Simulation summary

When In3AlAs3P (R3m) is calculated with SCAN, the calculated energy gap is 0.5 eV.
When Ba2LaTaO6 (R-3) (+3% biaxial strain in the (0001) plane) is calculated with DFT-r2SCAN, the calculated energy gap is 3.9 eV.
We ran B3LYP on TiSn2S6 (P-3m1) and found that its calculated energy gap is 1.6 eV.
When Ga4TeSeS2 (P3m1) (+0.5% biaxial strain in the (0001) plane) is calculated with DFT-r2SCAN, the calculated energy gap is 0.7 eV.
When SiGe5N8 (Pm) (+1.6% biaxial strain in the (001) plane, other dimensions held) is calculated with LAK, the calculated energy gap is 3.0 eV.
When HfZrTi2Si8 (Cm) (+1% biaxial strain in the (001) plane) is calculated with DFT-PBE, the calculated energy gap is 0.0 eV.
When PtMoSe2Te2 (P3m1) is calculated with HSEsol, the calculated energy gap is 0.0 eV.
When Ca3Cd8 (Im-3m) (on the lattice of Ca3Au8) is calculated with DFT-PBEsol, the calculated energy gap is 0.0 eV.
When NbSn2S3Se3 (P3m1) is calculated with PBE+D3(BJ), the calculated energy gap is 0.0 eV.
When SrCaRu2O6 (Imm2) (+1.5% uniaxial strain along [100]) is calculated with DFT-r2SCAN, the calculated energy gap is 0.0 eV.
We ran GW (G0W0 from PBE) on Li2TaNbO6 (R3) and found that its calculated energy gap is 5.0 eV.
We ran HSE06@PBE on MgGeO3 (R32) (+1.6% biaxial strain in the (11-20) plane, other dimensions held) and found that its calculated energy gap is 4.6 eV. In experiments on unstrained MgGeO3 (Pbca), the optical gap is 5.68 eV (polycrystal, 295 K, diffuse reflectance).
We ran DFT-PBE on PdNiGe2 (Pmn21) (-1.2% uniaxial strain along [010]) and found that its calculated energy gap is 0.0 eV.
When CsCl-type CsAu (-2% uniaxial strain along [110]) is calculated with B3LYP, the calculated energy gap is 1.9 eV. As measured, unstrained CsAu (CsCl type, Pm-3m) has an optical gap of 2.6 eV (298 K).
When FePt3B4 (Pm) is calculated with DFT-PBE, the calculated energy gap is 0.0 eV.
We ran HSE06@PBE on GeSi2N4 (R3m) and found that its calculated energy gap is 3.9 eV.
We ran rev-vdW-DF2 on a sheet of PdNb2Te6 (+1.5% biaxial strain in its plane) and found that its calculated energy gap is 0.0 eV.
We ran DFT-PBEsol on NiCuIn3 (P3m1) and found that its calculated energy gap is 0.0 eV.
When SnWO5 (I4mm) is calculated with HSE06@PBE, the calculated energy gap is 4.0 eV.
We ran DFT-HSE06 on WSeTe (P63mc) and found that its calculated energy gap is 1.1 eV.
When BiScO3 (R3m) (at 2.5 GPa) is calculated with DFT-r2SCAN, the calculated energy gap is 3.2 eV.
We ran GW (G0W0 from PBEsol) on ZnTe and found that its calculated energy gap is 2.2 eV. When it is measured, the band gap is 2.25 eV (sphalerite, at Γ).
When Mg2CaHgSe4 (R3m) is calculated with DFT-PBEsol, the calculated energy gap is 0.6 eV.
When CdHgTe2 (P3m1) (at 1 GPa) is calculated with DFT-PBE, the calculated energy gap is 0.0 eV.